DFT results

[DFT-r2SCAN] Ru4Cu3Al3 (C2/m), (001)-plane biaxial strain: +3%, cell clamped out of plane: N(E) within ~0.2 eV of EF = 0.808 states/eV per atom, elastic strain energy = 28.20 meV atom⁻¹, mean biaxial stress (tension positive) = 10.85 GPa
[DFT-PBE] ZrSSe, nanosheet: calculated energy band gap = 0.6 eV
[DFT-r2SCAN] NbRh (Pmma), +2% uniaxial strain along [010], other dimensions held: N(E) within ~0.2 eV of EF = 1.010 states/eV per atom, mean magnitude of the group velocity on the Fermi surface = 3.982 10⁵ m/s, elastic strain energy = 7.015 meV atom⁻¹, uniaxial stress σ (positive in tension) = 7.237 GPa
[DFT-r2SCAN] BaHfGe2Cl (Cc), +2.4% uniaxial deformation along [100], cell otherwise fixed: average nearest-neighbor distance = 2.713 Å, minimum distance from Cl to its nearest neighbors = 2.638 Å, maximum distance from Cl to its first-shell neighbors = 2.655 Å
[DFT-r2SCAN] Sc2Ni2N3Cl3 (P-6m2) (remark: doubtful): N(E) within ~0.2 eV of EF = 0.213 states/eV per atom, spin polarization near the Fermi level = -10.46 %
[vdW-DF-C09] rock-salt TlCl (Fm-3m): average volume per atom = 32 Å³ per atom; vs experiment: TlCl (Pm-3m): volume 29.68 Å³/atom (diffraction)
[DFT-PBE] CaMgNH (I4_1md), biaxial ε∥ = +1.5%, (100) plane: lattice constant c = 10.27 Å, ρ_calc = 2.371 g/cm^3, average nearest-neighbor distance = 2.227 Å, minimum distance from Ca to its nearest neighbors = 2.308 Å, maximum distance from Ca to its first-shell neighbors = 2.749 Å, perpendicular strain ε⊥ along the (100) normal = -0.674 %
[DFT (LDA)] TiNbGe2 (Amm2), biaxial ε∥ = -0.75%, (100) plane (remark: doubtful: it includes the strain energy of another functional's geometry): elastic strain energy = -1.221 meV atom⁻¹
[MACE-MPA-0 (machine-learned potential)] Sr2AlNbO6 (P4/mmm): Voigt–Reuss–Hill shear modulus = 97.30 GPa, modulus of elasticity (Hill average) = 242.3 GPa, ν_VRH = 0.245, polycrystalline longitudinal sound velocity = 7.453 km s⁻¹, S-wave velocity of the polycrystalline material = 4.332 km s⁻¹, Debye temperature ΘD from the average sound velocity = 616.1 K
[DFT-PBE] MnMoN2 (P-6m2), using the WMoN2 cell parameters: N(E) within ~0.2 eV of EF = 0.734 states/eV per atom, mean magnitude of the group velocity on the Fermi surface = 1.663 10⁵ m/s, spin polarization near the Fermi level = 23.55 %, largest local spin magnetic moment μ_spin = 3.221 Bohr magnetons
[DFT-r2SCAN] NaTl-type LiCd (Fd-3m): N(E) within ~0.2 eV of EF = 0.315 states/eV per atom, mean magnitude of the group velocity on the Fermi surface = 10.87 10⁵ m/s, Voigt–Reuss–Hill shear modulus = 18.58 GPa, modulus of elasticity (Hill average) = 48.25 GPa, elastic stiffness coefficient c11 = 48.54 GPa, elastic stiffness coefficient c12 = 35.54 GPa
[GW (G₀W₀@PBE)] CO2 (P3_121): calculated energy band gap = 9.1 eV
[rigid-ion Morse (force field)] Ge2SnSiO8 (Pm), biaxial ε∥ = -0.5%, (001) plane: average volume per atom = 10 Å³ per atom
[DFT-PBEsol] Pb3Se2Te (P-3m1), biaxial ε∥ = -0.75%, (0001) plane: average volume per atom = 30 Å³ per atom
[DFT-PBE] Ni (Fm-3m): average volume per atom = 11 Å³ per atom; vs experiment: volume 10.94 Å³/atom (diffraction)
[DFT (LDA)] LiCuCl2 (R-3m): directional harmonic mean hole mass ⟨1/mh*⟩⁻¹ = 1.704 mₑ
[LAK] TiNbCN (R3m): N(E) within ~0.2 eV of EF = 0.322 states/eV per atom, mean magnitude of the group velocity on the Fermi surface = 6.654 10⁵ m/s
[HSEsol] Rb2NiTe2 (Immm), strained +1.5% in shear between [100] and [010] (remark: doubtful: the k-points may have missed a band edge, or a crossing of bands): calculated energy band gap = 1.3 eV
[DFT-PBEsol] GeSn5N8 (F-43m): average volume per atom = 13 Å³ per atom
[PET-OMat-S (machine-learned potential)] PtCu4 (R-3m): average volume per atom = 13 Å³ per atom
[DFT-PBEsol] cubic SrNbO3 (remark: doubtful): N(E) within ~0.2 eV of EF = 0.235 states/eV per atom
[PBE+D3(BJ)] W3MoS7Se (P3m1), -1.5% uniaxial deformation along [1-100], cell otherwise fixed (remark: doubtful): CBM effective mass = 0.56 mₑ
[DFT-PBE] cubic perovskite SrTiO3, biaxial ε∥ = +1.6%, (001) plane: average volume per atom = 13 Å³ per atom; vs experiment: unstrained SrTiO3 (Pm-3m): volume 11.91 Å³/atom (diffraction)
[AM05] Li (Im-3m): N(E) within ~0.2 eV of EF = 0.481 states/eV per atom, mean magnitude of the group velocity on the Fermi surface = 8.351 10⁵ m/s, unscreened plasma energy averaged over polarisation directions = 6.725 eV, ρ0λ averaged over transport directions = 9.385 10⁻¹⁶ Ω m²; vs experiment: plasma energy 6.4 eV (Drude fit to optical data)